{"formula": "NiAs-type scandium monotelluride", "case": "Sn incorporated on the Sc sublattice (Sn(Sc)), substitution level 1/24", "xc": "hybrid DFT (HSE06)", "average DOS within approximately ±0.4 eV of the Fermi level [states/eV per atom]": 0.527}
{"formula": "Sc3Pd2Al3Si(10-10)", "sg": "P-62m", "case": "t_film = 12.2 Å", "xc": "r2SCAN+SOC", "calculated energy gap [eV]": 0.0}
{"formula": "RuAl2", "sg": "I4/mmm", "case": "(001) surface, 12.6 Å film", "xc": "hybrid DFT (HSE06)", "calculated energy gap [eV]": 0.0, "experiment": "bulk RuAl2 (Fddd): band gap = 0.3 eV (polycrystal, 95% dense, Arrhenius fit of resistivity above 500 K)"}
{"formula": "NiCu4Al2", "sg": "R3m", "xc": "DFT (PBEsol)", "calculated energy gap [eV]": 0.0}
{"formula": "Ti6V2FePt3N3", "sg": "C2/m", "xc": "MACE-MPA-0 (machine-learned potential)", "K_0 [GPa]": 198}
{"formula": "Mg3CrPt12", "sg": "P4/mmm", "case": "Pd incorporated on the Pt sublattice (Pd(Pt)) (site 3 of 5), substitution level 1/24", "xc": "DFT (PBEsol)", "average DOS within approximately ±0.4 eV of the Fermi level [states/eV per atom]": 0.826, "spin polarization near E_F [%]": 15.77, "M_tot per cell [μ_B]": 3.644, "highest spin moment of any atom [μ_B]": 2.202}
{"formula": "Y3Pt2AgIn3", "sg": "P-62m", "case": "(10-10) surface, 6.7 Å film", "xc": "DFT (PBEsol)", "surface energy [J/m2]": 1.5}
{"formula": "BaSr2RhO5", "sg": "Immm", "xc": "optPBE-vdW", "magnetization M [μB per atom]": 0.0}
{"formula": "Ta2MoGe2Si4(001)", "sg": "C2", "case": "t_film = 19.8 Å", "xc": "hybrid DFT (HSE06)", "average DOS within approximately ±0.2 eV of the Fermi level [states/eV per atom]": 0.380}
{"formula": "Ba2ZnSi3", "sg": "Fmmm", "case": "Al substituting for Zn, 1 in 4", "xc": "vdW-DF-cx", "average DOS within approximately ±0.4 eV of the Fermi level [states/eV per atom]": 0.432}
{"formula": "Hf6CuZn5", "sg": "C2/m", "case": "neutral Hf-site vacancy (V(Hf)) (next to 1 Cu and 7 Zn), supercell size: 24 atoms", "xc": "DFT (LDA)", "average DOS within approximately ±0.4 eV of the Fermi level [states/eV per atom]": 0.851}
{"formula": "Ca5MgS6", "sg": "C2/m", "case": "neutral Ca-site vacancy (V(Ca)) (site 1 of 3), 36 atoms per supercell, pure elements as reference", "xc": "r2SCAN+D3(BJ)", "remark": "doubtful: it includes the strain energy of another functional's geometry", "defect formation energy [eV]": 8.2}
{"formula": "Ni7Zn", "sg": "Fm-3m", "xc": "PBEsol+DMFT", "largest lasting magnetic moment of any d shell in the paramagnetic regime [μ_B]": 0.259, "largest instantaneous d-shell magnetic moment [μ_B]": 1.020}
{"formula": "KLiZnTe2(100)", "sg": "C2/m", "case": "t_film = 12.0 Å", "xc": "SCAN+rVV10", "remark": "doubtful: it includes the strain energy of another functional's geometry", "surface energy [J/m2]": 0.4}
{"formula": "antifluorite dimagnesium germanide", "sg": "Fm-3m", "case": "Rh incorporated on the Mg sublattice (Rh(Mg)), 6.25% Rh doping", "xc": "DFT (PBEsol)", "remark": "doubtful", "M_tot per cell [μ_B]": 0.162, "highest spin moment of any atom [μ_B]": 0.054}
{"formula": "MgRh4Zn2In", "sg": "P4/mmm", "case": "neutral Mg-site vacancy (V(Mg)), supercell size: 32 atoms", "xc": "DFT (r2SCAN)", "average outward displacement of the defect's nearest neighbors [Å]": -0.103, "maximum host-atom displacement Δr_max [Å]": 0.103}